PBE0 run on monoclinic Bi4 Pb7 Se13 in C2/m finished: calculated band gap = 1.63 eV; vs expt.: band gap 0.23 eV (diffuse reflectance)
revPBE run on fluorite CdF2 finished: calculated band gap = 2.94 eV; vs expt.: band gap 8.0 eV (cubic fluorite)
HISS run on monoclinic Re4 Si7 in Cm, structure from r2SCAN relaxation finished: calculated band gap = 0.48 eV; vs expt.: ReSi1.75 (alloy, triclinic, P1): band gap 0.12 eV (298 K, indirect, optical measurements)
HSE06 with spin-orbit coupling run on scheelite-type SrMoO4, structure from r2SCAN relaxation finished: calculated band gap = 5.24 eV
DFT-HSE06 run on Li2In2GeS6 in Cc finished: calculated band gap = 3.17 eV; vs expt.: band gap 3.45 eV
HISS run on hexagonal As1 Cs3 in P63cm, geometry optimized at the r²SCAN+rVV10 level finished: calculated band gap = 0.82 eV
DFT-HSE06 run on layered monoclinic GeS2 finished: calculated band gap = 3.54 eV; vs expt.: GeS2 (phase not stated): band gap 3.4 eV
PBE+D3 run on KBiSe2 in R-3m finished: calculated band gap = 1.19 eV; vs expt.: band gap 1.09 eV (powder, diffuse reflectance)
r2SCAN0 run on tetragonal BaMoO4 finished: calculated band gap = 6.86 eV; vs expt.: optical gap 4.3 eV (scheelite, powder, solid-state synthesis at 900 C, crystallite size 154 nm, UV-Vis absorption)
PBE+D3 run on AlI3 in P21/c finished: calculated band gap = 2.96 eV
DFT-PBEsol run on CdSc2S4 in Fd-3m finished: calculated band gap = 0.79 eV; vs expt.: optical gap 2.3 eV (spinel, optical absorption)
HISS run on triclinic Ag1 Bi1 P2 S6 in P-1, geometry optimized at the r²SCAN+rVV10 level finished: calculated band gap = 2.25 eV; vs expt.: band gap 1.7 eV (powder, 295 K, diffuse reflectance)
r2SCAN+U+rVV10 run on trigonal Br2 Ti1 in P-3m1 finished: calculated band gap = 2.11 eV
revPBE+D3 run on SrO2 in I4/mmm finished: calculated band gap = 3.06 eV
PBE0 run on monoclinic Eu2 O12 W3 in C2/c finished: calculated band gap = 4.09 eV
LC-ωPBE run on cubic As2 Br3 Cd4 in Pa-3, geometry optimized at the r²SCAN+rVV10 level finished: calculated band gap = 6.42 eV